[r2SCAN] Te2O5 (P21): computed bandgap energy = 2.41 eV
[r2SCAN] caesium dimolybdate (C2/c, monoclinic): computed bandgap energy = 4.50 eV
[HSE06] Mg2SnO4 (P4122): computed bandgap energy = 4.81 eV
[HSE06] Rb7CaLu6F27 (Immm, orthorhombic): computed bandgap energy = 8.14 eV
[HSE06] rubidium hydride (Cmcm, orthorhombic): computed bandgap energy = 3.66 eV [experiment: RbH (Fm-3m): optical gap = 4.91 eV (at an unstated temperature, by optical transmission)]
[HSE06] Ba2Sn (Pnma, orthorhombic): computed bandgap energy = 0.37 eV
[HSE06] dolomite-type barium titanium borate: computed bandgap energy = 4.24 eV
[HSE06] α-magnesium sulphate: computed bandgap energy = 7.79 eV
[HSE06] TlNbOF4 (Ama2, orthorhombic): computed bandgap energy = 4.10 eV
[HSE06] rubidium metazirconate (Cmc2_1, orthorhombic): computed bandgap energy = 4.56 eV
[HSE06] K2HgO2 (I4/mmm, tetragonal): computed bandgap energy = 3.49 eV
[DD-r2SCANH with spin-orbit coupling] Li2HfWO6 (R3, rhombohedral): computed bandgap energy = 5.23 eV
[HSE06] CaTeF6 (P1): computed bandgap energy = 6.53 eV
[DD-r2SCANH] ramsdellite-type titania: computed bandgap energy = 4.50 eV [experiment: TiO2 (phase not stated): band gap = 3.0 eV (bulk)]
[HSE06] BaCuScTe3 (Cmcm, orthorhombic): computed bandgap energy = 0.85 eV
[HSE06] beta-diantimony trioxide: computed bandgap energy = 3.25 eV [experiment: band gap = 3.32 eV (powder, UV-Vis diffuse reflectance)]
[HSE06] Dy4O3Cl6 (P-31m, trigonal) (remark: 4f levels left out): computed bandgap energy = 5.83 eV
[HSE06] Ba4ZrO6 (R-3c, rhombohedral): computed bandgap energy = 4.58 eV
[DD-r2SCANH with spin-orbit coupling] tetragonal lead titanium oxide (P4mm, tetragonal): computed bandgap energy = 3.61 eV
[HSE06] TbCuTe2 (P3m1) (remark: 4f levels left out): computed bandgap energy = 1.11 eV
[r2SCAN] VMnGe (Pnma): computed bandgap energy = 0.00 eV
[HSE06] Rb2AgPdCl5 (I4mm, tetragonal): computed bandgap energy = 1.48 eV
[HSE06] RbInO2 (R-3m): computed bandgap energy = 3.62 eV
[DD-r2SCANH with spin-orbit coupling] double perovskite Sr2InSbO6: computed bandgap energy = 4.78 eV [experiment: optical gap = 4.0 eV (roughly, leaving aside a weak absorption at lower energies, at room temperature, by diffuse reflectance, on a powder)]